Computed values

formula  symmetry  case  measured  functional  remark  result
orthorhombic Ba₂GdInSe₅  Cmc2₁  on the r2SCAN+rVV10 structure  band gap = 2.24 eV (diffuse reflectance)  LC-ωPBE  -  calculated least direct gap 6.63 eV
ScCu2  I4/mmm  -  -  rev-vdW-DF2  -  lattice constant a 3.291 Å; lattice constant c 8.277 Å
zincblende boron antimonide  -  -  -  r2SCAN  -  volume 18.1 Å³ per atom
haydeeite (Cu₃Mg(OH)₆Cl₂)  -  -  -  HSEsol  -  calculated band gap 3.65 eV
monoclinic CsBiGeS₄  P2₁/c  -  -  vdW-DF2  -  lattice constant a 6.906 Å; lattice constant b 7.187 Å; lattice constant c 19.695 Å; cell angle β 112.89 degrees
PbCuAsS3  Pmn21  -  a = 7.634, b = 8.076, c = 8.737 Å (diffraction, on the paper's own axes)  OFR2  -  lattice constant a 7.578 Å; lattice constant b 8.040 Å; lattice constant c 8.782 Å
monoclinic Ba₂V₂Te₂O₁₁  P2₁/m  -  -  r2SCAN, corrected for spin-orbit coupling  -  calculated band gap 3.54 eV
1T-zirconium disulfide  -  on the r2SCAN+rVV10 structure  band gap = 1.68 eV (n-type)  G0W0@r2SCAN, plus r2SCAN's shift by spin-orbit coupling  -  calculated band gap 1.93 eV
orthorhombic potassium trihydrogen selenite  Pbcn  -  -  AM05  -  volume 14.6 Å³ per atom
monoclinic KBaB₅O₉  P2₁/c  on the r2SCAN structure  -  G0W0@HSE06  -  calculated least direct gap 8.71 eV
monoclinic Li₂MoO₃(TeO₃)  P2₁/c  -  -  r2SCAN+rVV10  -  lattice constant a 5.355 Å; lattice constant b 12.917 Å; lattice constant c 8.390 Å; cell angle β 124.57 degrees
type-a potassium copper fluoride  -  -  -  rVV10  -  formation energy -2.27 eV per atom
orthorhombic yttrium orthoferrite  Pnma  -  -  HSE06+D3  in its own antiferromagnetic order  net magnetic moment 0.00 μB per atom
2MC-Sb₅O₇I  -  -  -  revPBE+D3  -  lattice constant a 6.732 Å; lattice constant b 12.483 Å; lattice constant c 13.326 Å; cell angle β 121.19 degrees
hexagonal Cs₂W₃O₉(TeO₃)  P6₃  -  a = 7.328, c = 12.408 Å (296 K, diffraction)  revPBE+D3  -  lattice constant a 7.400 Å; lattice constant c 12.614 Å
orthorhombic LuCoC₂  Amm2  -  -  PBEsol  -  volume 11.1 Å³ per atom
cubic potassium tantalate  -  -  shear modulus = 124 GPa, Young's modulus = 316 GPa, Poisson's ratio = 0.27, C11 = 431 GPa (cubic, single crystal, 298 K), C12 = 102.7 GPa (cubic perovskite, single crystal, Brillouin scattering)  SCAN  -  isotropic shear modulus 137 GPa; isotropic Young's modulus 339 GPa; isotropic Poisson's ratio 0.237; elastic constant C11 472 GPa; elastic constant C12 85.8 GPa; elastic constant C13 85.8 GPa
NiWO4  P2/c  -  formation enthalpy = -1128 kJ/mol, or -1.9482 eV/atom (298 K)  r2SCAN+rVV10, corrected for spin-orbit coupling  -  formation energy -2.02 eV per atom
spinel silver molybdate  -  -  highest zone-centre phonon = 872 cm⁻¹ (powder, 295 K, micro-Raman)  PBE+D3  D3 may have made this false; without LO-TO splitting  highest zone-center phonon frequency 839 cm⁻¹
lithium fluoride  -  -  zone-centre LO phonon = 662 cm⁻¹ (cubic)  HSEsol  -  highest phonon at Γ with LO-TO splitting 666 cm⁻¹; LO phonon at Γ 666 cm⁻¹
rock-salt VO  Fm-3m  -  Debye temperature = 614 K  r2SCAN+D3  -  longitudinal speed of sound 7.54 km/s; transverse speed of sound 4.19 km/s; Debye temperature 621 K
LaB6  Pm-3m  -  -  LDA  -  calculated band gap 0.00 eV
rocksalt calcium selenide  Fm3̄m  -  -  PBE0  -  volume 26.3 Å³ per atom
C15 NbCr2  Fd-3m  -  a = 6.99 Å  rev-vdW-DF2  -  lattice constant a 6.906 Å